Calculated properties

- orthorhombic MgSiN2 in Pna21: r2SCAN (remark: without LO-TO splitting) ω_max(Γ) 968 cm^-1 [measured: highest zone-centre phonon = 1026 cm⁻¹ (wurtzite-derived orthorhombic, powder, Raman)]
- HfAlS in P4/nmm: r²SCAN-L DOS within ~0.2 eV of E_F 0.324 states/eV per atom
- Ga5AlN6 in P3m1: LDA calculated energy band gap 2.30 eV
- K2PtSe2 in Immm, +1.5% shear strain between [100] and [010]: r2SCAN average nearest-neighbor distance ⟨d_NN⟩ 2.831 Å, shortest K nearest-neighbour distance 3.344 Å, largest K–ligand distance in the first coordination shell 4.292 Å
- In3AlAs2Sb2 in P3m1: PBEsol bulk modulus K 50 GPa
- MoPt2-type VNi₂, -1.6% biaxial strain parallel to (010): PBEsol lowest zone-center optical phonon frequency (negative if imaginary) 184.8 cm^-1
- Pd₅SnSi in P4/mmm: r2SCAN formation energy -0.62 eV atom⁻¹
- ordered ZnSe₀.₁₂₅Te₀.₈₇₅ in P3m1: PET-OMat-S (machine-learned potential) lowest zone-center optical phonon frequency (negative if imaginary) 19.97 cm^-1
- Ga₂Al₂N₃Sb in Cmm2: LDA formation energy -0.40 eV atom⁻¹
- YCuC₂ in Amm2: PBEsol intrinsic resistivity at 300 K 34.5 μΩ·cm
- AgCuMn₂O₄ in P6̄m2: PBEsol (remark: not the ground state) volume per atom 11.6 Å^3/atom
- TiMoPt₂Al₄ in Pmmm: PET-OMAD-S (machine-learned potential) shear modulus (VRH average) 62.66 GPa, isotropic Young's modulus in the Voigt–Reuss–Hill (VRH) scheme 166.9 GPa, ν (Hill average) 0.332, longitudinal sound speed in the polycrystalline material 5.245 km/s, S-wave velocity of the polycrystalline material 2.629 km/s, Debye temperature from elastic wave velocities 358.4 K
- Nb5Ru in P4/mmm: r2SCAN intrinsic resistivity at 300 K 13.3 μΩ·cm
- D019 Fe₃Sn, +1.2% biaxial strain parallel to (0001): r2SCAN net magnetic moment μ 2.01 Bohr magnetons per atom [measured: unstrained Fe3Sn (P63/mmc): saturation moment per atom = 1.7 μB (single crystal, 2 K, SQUID magnetometry)]
- chalcopyrite zinc tin diphosphide in I4̄2d, +0.8% axial strain in the [001] direction: PET-OMat-S (machine-learned potential) volume per atom 23.3 Å^3/atom
- ZrSn2SiO8 in Cmm2: MS0 direction-averaged hole mass m_h (harmonic mean) 1.720 m₀
- Cd4HgS5 in I-4m2: SevenNet-l3i5 (machine-learned potential) bulk modulus K 53 GPa
- LiNiTe₂ in R3̄m: PBEsol elastic tensor component C13 35.43 GPa, elastic tensor component C33 52.33 GPa, elastic tensor component C44 20.65 GPa, orientationally averaged unscreened plasma frequency 4.904 eV, intraband plasma frequency ω_p (E ∥ ab) 5.351 eV, Drude plasma energy ħω_p along the c axis 3.857 eV
- LaNiGa3 in I4mm: r2SCAN ρλ along the c-axis 14.44 10⁻¹⁶ Ω m²
- InAl₅P₄Bi₂ in P3m1: PBEsol+D3(BJ) calculated energy band gap 0.00 eV
- TiTaNb₂ in Pmmm: r²SCAN+SOC formation energy 0.04 eV atom⁻¹
- Cu₂ZnBr₄ in P4̄2m: PET-OMat-S (machine-learned potential) (remark: without LO-TO splitting) ω_max(Γ) 193 cm^-1
- Li2N3Br in P4/mbm: r2SCAN electron band mass 0.72 m₀
- ZrVAl₂ in I4/mmm: HSE06 volume per atom 16.6 Å^3/atom
- Mo₃Te₂SSe₃ in Cm: rVV10 volume per atom 22.6 Å^3/atom
- Pb₅S₂Se₂Te in R3m: HISS calculated energy band gap 0.94 eV
- Pt2CuAl in P4/mmm: HSE06 DOS within ~0.4 eV of E_F 0.170 states/eV per atom
- SrMgCu₂ in R3̄m: r2SCAN lattice parameter a 4.462 Å, c-axis lattice parameter 15.96 Å, crystallographic density D_x 4.325 g/cm3, average nearest-neighbor distance ⟨d_NN⟩ 2.711 Å
- Ti₃Mo₂ in R3̄m: EAM (force field) lowest zone-center optical phonon frequency (negative if imaginary) 172.5 cm^-1
- Ge₂HfO₄ in P4₂/mbc: r²SCANh calculated energy band gap 2.84 eV
- alpha-Zn2V2O7 in C2/c: PBEsol lowest zone-center optical phonon frequency (negative if imaginary) 72.26 cm^-1, direction-averaged optical dielectric constant 4.477, zero-frequency electronic refractive index (directional average) 2.116
- ScZrPSe in R3m: PBEsol elastic tensor component C13 79.53 GPa, elastic tensor component C33 195.0 GPa, elastic tensor component C44 78.78 GPa, orientationally averaged unscreened plasma frequency 2.116 eV, intraband plasma frequency ω_p (E ∥ ab) 2.342 eV, Drude plasma energy ħω_p along the c axis 1.568 eV